Computed values

crystal; space group; system; observed; functional; remark; result
Ga7PAs2Sb4; Imm2, #44; neutral antisite P on the As sublattice (site 1 of 2), vs. pure elements, 28 atoms/cell; -; SevenNet-l3i5 (machine-learned potential); -; formation energy -0.06 eV
triclinic IrTe2; P-1, #2; As incorporated on the Te sublattice (site 3 of 5), sublattice concentration 1/30; -; DFT (PBEsol); -; substitution energy 0.31 eV
Nb3Si2; P4/mbm, #127; -; -; r2SCAN meta-GGA; -; "elastic constant C33 308.4 GPa; elastic constant C44 137.7 GPa; Poisson's ratio (Hill average) 0.258; longitudinal speed of sound in a polycrystal 7.165 km/s; transverse speed of sound in a polycrystal 4.093 km/s; elastic Debye temperature 539.0 K"
La2CoAlO6; R-3, #148; Zn incorporated on the Co sublattice, sublattice concentration 1/4; -; PBEsol+U; -; "net spin moment of the cell 11 μB; largest spin moment on one atom 3.117 μB"
α-Sr2VO4(100) surface; I4/mmm, #139; film thickness 7.6 Å; Sr2VO4 (I4/mmm): band gap 0.2 eV (film, optical conductivity); r2SCAN+rVV10; -; theoretical band gap 0.00 eV
Ca4Ag3Bi8; P-4m2, #115; -; -; DFT (PBEsol); -; "lattice constant a 4.637 Å; lattice constant c 19.04 Å"
TaWSe3Te; P-6m2; neutral Se vacancy (site 3 of 3), 36-atom cell, from the pure elements; -; PET-OMat-S (machine-learned potential); doubtful: it includes the strain energy of another functional's geometry; formation energy 3.40 eV
chalcopyrite CuGaTe2; -; Mn incorporated on the Cu sublattice, sublattice concentration 1/8; -; DFT-LDA; -; "net spin moment of the cell 4.075 μB; largest spin moment on one atom 4.348 μB"
NbMnIrAl; F-43m, #216; -; -; PET-OMat-S (machine-learned potential); -; "longitudinal speed of sound in a polycrystal 5.892 km/s; transverse speed of sound in a polycrystal 3.172 km/s; elastic Debye temperature 433.6 K"
MnCoFe2Pd6Ni6; I4mm, #107; -; -; PET-OMat-S (machine-learned potential); -; volume 12.9 Å³ per atom
Ti2CrRh(110) surface; P4/mmm, #123; film thickness 8.5 Å; -; DFT-LDA; -; "density of states within about 0.2 eV of the Fermi level 1.099 states/eV per atom; spin polarisation near the Fermi level -14.37 %; largest spin moment on one atom 1.274 μB"
CoNiGeSi(110) surface; Pmm2, #25; film thickness 6.7 Å; -; DFT (PBEsol); -; "density of states within about 0.2 eV of the Fermi level 0.688 states/eV per atom; spin polarisation near the Fermi level -3.30 %; largest spin moment on one atom 0.166 μB"
Ti6Bi2P; -; (10-10) film, about 12 Å thick (on the ordered crystal's own axes), with Sc for the outermost Ti; -; r2SCAN meta-GGA; -; theoretical band gap 0.00 eV
Pb3Sn2SSe4(100) surface; I4/mmm, #139; film thickness 8.5 Å; -; optB88-vdW; -; electron affinity 3.72 eV
In4PAs3; R-3m, #166; -; -; r2SCAN meta-GGA; -; "lattice constant a 3.981 Å; lattice constant c 39.15 Å"
YCuC; P42/mmc, #131; -; -; r2SCAN meta-GGA; -; volume 15.8 Å³ per atom
ErCrO3; Pnma; (100) surface, 5.5 Å film; -; DFT (PBEsol); -; net magnetic moment 1.09 μB per atom
CsNa3La2Ru2O12; P-4m2, #115; -; -; r2SCAN meta-GGA; -; formation energy -1.80 eV per atom
InGaSe2; P3m1, #156; two-dimensional (2D) nanosheet, thickness of 3 layers; -; r2SCAN+D3(BJ); doubtful; electron affinity 4.26 eV
TiVO4; I41md, #109; -; -; rSCAN; -; "density of states within about 0.4 eV of the Fermi level 0.281 states/eV per atom; spin polarisation near the Fermi level 99.76 %; largest spin moment on one atom 1.050 μB"
AlN; P42/mnm, #136; In incorporated on the Al sublattice, sublattice concentration 1/32; undoped AlN (wurtzite, P63mc): band gap 6.02 eV (298 K); r2SCAN0; -; "theoretical widest gap near the Fermi level 6.022 eV; theoretical gap between filled and empty levels 6.022 eV"
Sn4S7Te; Pm, #6; -; -; rVV10; -; density of states within about 0.4 eV of the Fermi level 0.158 states/eV per atom
RuPdGaAl; F-43m, #216; Zn incorporated on the Ga sublattice, sublattice concentration 1/8; -; PET-MAD-S 1.6 (machine-learned potential); -; substitution energy 0.13 eV
Sr2AgAl(010) surface; P21/m, #11; film thickness 4.7 Å; -; r2SCAN meta-GGA; -; "mean distance to the nearest neighbour 2.889 Å; distance between the film's outermost nuclei 2.463 Å; shortest distance between two atoms 2.464 Å"
Ba2Au3Cu; Fmmm, #69; neutral Au vacancy (site 2 of 2), 36 atoms per supercell; -; r2SCAN meta-GGA; -; density of states within about 0.4 eV of the Fermi level 0.393 states/eV per atom
V2Fe4Ni3Pt3; I4/mmm; -; -; r2SCAN meta-GGA; -; "density of states within about 0.4 eV of the Fermi level 0.683 states/eV per atom; spin polarisation near the Fermi level -14.36 %; largest spin moment on one atom 2.998 μB"
half-Heusler TiPtGe; F-43m; Bi substituting for Pt, 25% Bi; -; HSE06 hybrid DFT; doubtful: the moment doesn't fit the electron count, so bands are partly filled on this k-mesh; "theoretical gap between filled and empty levels 0.000 eV; net spin moment of the cell 3.748 μB; largest spin moment on one atom 0.726 μB"
VP4(001) surface; C2/c, #15; film thickness 10.8 Å; -; r2SCAN+rVV10; -; density of states within about 0.2 eV of the Fermi level 0.421 states/eV per atom
GeS2; I-42d, #122; Re incorporated on the Ge sublattice, sublattice concentration 1/10; -; AM05; -; "net spin moment of the cell 0.999 μB; largest spin moment on one atom 0.566 μB"
Y6P5Bi; C2/m, #12; -; -; HSE06 hybrid DFT; -; density of states within about 0.4 eV of the Fermi level 0.080 states/eV per atom
Sr2Cu3Al6; P31m, #157; neutral Cu vacancy, vs. pure elements, 33 atoms/cell; -; SevenNet-l3i5 (machine-learned potential); -; formation energy 0.79 eV
Ba5As2; P-1, #2; -; -; DFT (PBEsol); -; density of states within about 0.4 eV of the Fermi level 0.974 states/eV per atom